Simulation summary

Nb2ZrSi2C5 (P3m1), P3m1 order with 40% unlike pairs by HSE06 (remark: doubtful: it includes the strain energy of another functional's geometry) → relative energy vs. the P3m1 ordering with 20% heteroatomic pairs 55.16 meV/atom
RuPdEuGe2 (I-4m2) by MACE-MPA-0 (machine-learned potential) → K_0 88 GPa
Al2CS (P-4m2) by PET-OMat-S (machine-learned potential) → polycrystalline shear modulus in the Voigt-Reuss-Hill approximation 67.00 GPa, E_Hill 167.5 GPa, elastic stiffness coefficient c11 239.9 GPa, elastic stiffness coefficient c12 20.93 GPa, elastic stiffness coefficient c13 75.02 GPa, elastic stiffness coefficient c33 183.0 GPa
RbBrF2 (R-3m) by r2SCAN → harmonic mean of the directional hole effective masses 2.845 mₑ, elastic stiffness coefficient c11 23.90 GPa, elastic stiffness coefficient c12 13.88 GPa, elastic stiffness coefficient c13 14.32 GPa, elastic stiffness coefficient c33 20.12 GPa
rhombohedral BiBaO3, +3.6% shear strain between [0001] and [11-20] by PET-MAD-S 1.6 (machine-learned potential) → total energy per atom referenced to zero strain 2.457 meV/atom, shear stress σ_s 1.513 GPa
cubic KCdF3 (Pm-3m), on the lattice of RbCdF3 by DD-r²SCANH → absorption edge at α = 10 μm⁻¹ 10.06 eV, reflectivity at 589 nm 2.293 %, RI at 589 nm 1.357, extinction coefficient at 589 nm 0.000, RI at 193 nm 1.407, extinction coefficient at 193 nm 0.000; vs experiment: unstrained KCdF3 (Pnma): refractive index 1.46 (at 589 nm)
MnWP2 (P63/mmc) by PBEsol → a 3.207 Å, c lattice constant 11.82 Å, crystallographic density D_x 9.486 g/cm3, average nearest-neighbour interatomic distance 2.333 Å
Pt7Ge (Fm-3m), -1% uniaxial strain along [110] by r2SCAN → near-Fermi-level density of states (DOS, window half-width ≈ 0.2 eV) 1.044 states/eV per atom, total energy per atom referenced to zero strain 0.646 meV/atom, uniaxial stress (tension positive) -1.590 GPa
C12H10CuN12 (P-1), -1.5% biaxial strain in the (001) plane by PET-OMat-S+D3(BJ) (machine-learned potential) → cell volume per atom 10.6 Å3/atom; vs experiment: unstrained C12H10CuN12 (P-1): volume 10.92 Å³/atom (293 K, diffraction)
IrPt (I41/amd), on the lattice of IrCo by PBEsol → near-Fermi-level density of states (DOS, window half-width ≈ 0.2 eV) 0.819 states/eV per atom, average Fermi velocity 5.936 10⁵ m/s
Cu7Au2 (P-31m) by HSE06 (remark: doubtful: it includes the strain energy of another functional's geometry) → formation energy 0.00 eV atom⁻¹
Fe6GaMg (P4/mmm) by SevenNet-0 (machine-learned potential) → formation energy -0.02 eV atom⁻¹
Ni2Co (Cmcm) by MACE-MPA-0 (machine-learned potential) (remark: without LO-TO splitting) → ω_max(Γ) 258 1/cm
Rh5Hf (Cmmm), -1% biaxial strain in the (001) plane by HSE12s → cell volume per atom 14.2 Å3/atom
TlSbF4 (C2) by HSE06 → calculated band gap E_g 5.09 eV
Ag2HgGeS4 (Pmn21), on the lattice of Ag2HgGeSe4 by r2SCAN → absorption edge at α = 10 μm⁻¹ 1.988 eV, reflectivity at 589 nm 25.76 %, RI at 589 nm 2.952, extinction coefficient at 589 nm 0.535, RI at 193 nm 2.237, extinction coefficient at 193 nm 1.380
MnIr3 (Pm-3m) by r2SCAN → near-Fermi-level density of states (DOS, window half-width ≈ 0.2 eV) 1.051 states/eV per atom, average Fermi velocity 3.646 10⁵ m/s, spin polarisation of the electronic states near the Fermi level 64.19 %, highest spin magnetic moment among all atomic sites 3.157 μB
ordered TaW0.8Mo0.2 (P4/mmm) by HSE06 → cell volume per atom 16.7 Å3/atom
COSe (R3m), +1.5% biaxial strain in the (10-10) plane by HSE06+D3 → lowest ω_opt(Γ) (< 0 if imaginary) 72.05 1/cm
C6H8N8Se8 (C2/m), at 3 GPa by rVV10 → near-Fermi-level density of states (DOS, window half-width ≈ 0.4 eV) 0.160 states/eV per atom
Cu3Mo2 (P4/nmm) by LDA → near-Fermi-level density of states (DOS, window half-width ≈ 0.2 eV) 0.604 states/eV per atom
Ag2InYBa2S2Se4 (C2/m), +1.5% uniaxial strain along [100] by PBEsol → harmonic mean of the directional hole effective masses 0.416 mₑ, total energy per atom referenced to zero strain 0.924 meV/atom, uniaxial stress (tension positive) 0.806 GPa
RhCa2 (I4/mcm) by PET-OMat-S (machine-learned potential) → K_0 43 GPa
Cu2YLaSi2 (P-3m1) by PBEsol → formation energy -0.68 eV atom⁻¹